Computed values

According to DFT (r2SCAN), Rb2NaInCl4 in P2/m, monoclinic (with the lattice vectors of Rb2NaInBr4) (remark: without LO-TO splitting) has a maximum zone-center phonon frequency (no LO-TO splitting) of 138 cm⁻¹. According to EAM (force field), PtAgCu in I4mm, tetragonal (remark: doubtful: it relaxed to a cell whose proportions differ from the given one's by over 8%) has an elastic constant C44 of 70.09 GPa, a Poisson's ratio from the Hill-averaged bulk and shear moduli of 0.347, a polycrystalline longitudinal sound velocity of 3.938 km s⁻¹, a vt (polycrystal) of 1.906 km s⁻¹ and a θD from elastic constants of 262.8 K. According to DFT (r2SCAN), Mg2Si in P-62m has an electronic DOS in a window of about ±0.2 eV centered on the Fermi energy of 0.196 states/eV per atom. At the hybrid DFT (HSE06) level, ZnGaSn in Fmmm, orthorhombic (remark: doubtful: it relaxed to a cell whose proportions differ from the given one's by over 8%) shows an electronic DOS in a window of about ±0.2 eV centered on the Fermi energy of 0.342 states/eV per atom. At the DFT-PBEsol level, Sc5Rh in C2/m, monoclinic shows a lowest ω_opt(Γ) (< 0 if imaginary) of 100.6 cm⁻¹. According to rMS-RPBEl, Ag2GeSiSe4 in Fmm2, orthorhombic has a ΔEf of -0.14 eV per atom. According to DFT-PBEsol, CdIn2GeO6 in R3, rhombohedral has a V/N of 12.0 Å^3/atom. According to DFT-PBEsol, ScIn2S4Br in C2/m, monoclinic (with the lattice vectors of ScBi2S4Br) (remark: doubtful: it relaxed to a cell whose proportions differ from the given one's by over 8%) has a calculated bandgap energy of 0.00 eV. According to DFT (r2SCAN), Ba2SnPbO6 in C2/m, monoclinic has an electron effective mass m* of 0.34 m₀. At the vdW-DF3-opt1 level, Cd2SiS4 in I-42m, tetragonal (ε = +3% along [100], all other strain components zero) shows a strain energy Es of 3.285 meV atom⁻¹ and a uniaxial normal stress (compression negative) of 1.473 GPa. According to rev-vdW-DF2, CaRh3GaGe in P-6m2, hexagonal has an electronic DOS in a window of about ±0.4 eV centered on the Fermi energy of 0.500 states/eV per atom. Experiment gives In2O3 (R-3c) a volume of 12.61 Å³/atom (diffraction). According to r2SCAN+D3(BJ)-ATM, In2O3 in R-3, rhombohedral has a V/N of 13.4 Å^3/atom. In the lab, GeO2 (rutile, P42/mnm) shows a highest zone-centre phonon of 870 cm⁻¹ (single crystal, nonpolarized backscattering Raman). At the DFT-PBEsol level, GeO2 in Pna21 (remark: without LO-TO splitting) shows a maximum zone-center phonon frequency (no LO-TO splitting) of 911 cm⁻¹. At the hybrid DFT (HSE06) level, Zn3MoO6 in R-3, rhombohedral shows a theoretical density of 5.844 g/cm^3, a mean nearest-neighbour distance of 1.925 Å, a unit cell dimension a of 8.652 Å, a unit-cell edge length c of 10.21 Å and a mean Zn-site bond distance (CN = 6) of 2.145 Å. According to DFT-PBEsol, CdCo3O4 in P-4m2, tetragonal (remark: not the ground state) has an elastic constant C44 of 22.02 GPa and a largest on-site spin moment of 2.290 μ_B. When unstrained PbTiO3 (tetragonal, P4mm) is measured, the highest zone-centre phonon is 794 cm⁻¹ (single crystal, A1(LO3) mode, Raman). At the DFT (r2SCAN) level, tetragonal PbTiO3 ((110) biaxial strain, ε = +2%) (remark: without LO-TO splitting) shows a maximum zone-center phonon frequency (no LO-TO splitting) of 759 cm⁻¹. At the DFT-PBEsol level, V2ReCuAs2 in Imma, orthorhombic shows a ΔEf of -0.16 eV per atom. At the DFT (r2SCAN) level, AgZr3 in P-6m2, hexagonal shows an electronic DOS in a window of about ±0.2 eV centered on the Fermi energy of 1.001 states/eV per atom, an average vF of 3.391 10⁵ m/s, a direction-averaged Drude plasma frequency of 4.211 eV, a basal-plane Drude plasma energy ħω_p of 4.198 eV, a c-axis unscreened plasma energy of 4.237 eV and a direction-averaged resistivity scaling figure of merit (ρ0λ) of 11.47 10⁻¹⁶ Ω m². According to HSE12, Mg2Ga2O5 in R3m, rhombohedral has a calculated Eg (direct) of 4.810 eV. According to PET-OMat-S (machine-learned potential), Cu2ZnGeS2Se2 in Fmm2 has a lowest ω_opt(Γ) (< 0 if imaginary) of 67.45 cm⁻¹. At the r2SCAN+SOC level, BaCaZnSb2 in Cmc21, orthorhombic shows a ΔEf of -1.05 eV per atom. At the optB88-vdW level, Mo2W3N5 in P-6m2 shows an electronic DOS in a window of about ±0.2 eV centered on the Fermi energy of 0.586 states/eV per atom. According to DFT (r2SCAN), Pb5SnTe6 in C2/m, monoclinic has a ΔEf of -0.47 eV per atom. According to DFT (r2SCAN), YZr4O9 in P1, triclinic has a V/N of 12.2 Å^3/atom. According to AM05, NaLi2BrI2 in I4/mmm, tetragonal (4 GPa) has a lowest ω_opt(Γ) (< 0 if imaginary) of 47.07 cm⁻¹, a relative permittivity εr (electronic contribution, averaged over directions) of 4.031, a mean long-wavelength refractive index of 2.008 and a birefringence (ne − no) of -0.032. According to DFT (r2SCAN), Eu2Cu2SiGe in P-6m2, hexagonal has an electronic DOS in a window of about ±0.2 eV centered on the Fermi energy of 1.758 states/eV per atom, a spin polarization near EF of 74.09 %, an arithmetic mean of the Voigt and Reuss shear moduli of 37.42 GPa, a Hill Young's modulus EH of 94.88 GPa, an elastic constant C11 of 138.4 GPa and an elastic constant C12 of 56.74 GPa. According to DFT (r2SCAN), Hg2ZnSTe2 in Cm, monoclinic has a ΔEf of -0.35 eV per atom. According to PET-OMAD-S (machine-learned potential), Au4SnPbSb4 in C2/m has an arithmetic mean of the Voigt and Reuss shear moduli of 15.41 GPa, a Hill Young's modulus EH of 43.26 GPa, a maximum zone-centre phonon frequency ω_max of the modelled cell of 132.4 cm⁻¹, an excess enthalpy over a mechanical mixture of R-3m Au2SnSb2 and R-3m Au2PbSb2 of 0.001 meV atom⁻¹, a Poisson's ratio from the Hill-averaged bulk and shear moduli of 0.404 and a polycrystalline longitudinal sound velocity of 2.933 km s⁻¹. According to r2SCAN+rVV10, hexagonal graphite (C) (uniaxial [1-100] strain of +1%) has a mean ε_trans of -0.034 %. At the hybrid DFT (HSE06) level, Ti3Pd3GeSi2 in P-62m, hexagonal shows an electronic DOS in a window of about ±0.2 eV centered on the Fermi energy of 0.377 states/eV per atom. At the DFT (r2SCAN) level, Ag6In in C2/m, monoclinic shows a V/N of 17.9 Å^3/atom. At the hybrid DFT (HSE06) level, LaAuSe2 in C2/m, monoclinic ((001) biaxial strain, ε = -2%) shows a calculated Eg (direct) of 1.930 eV.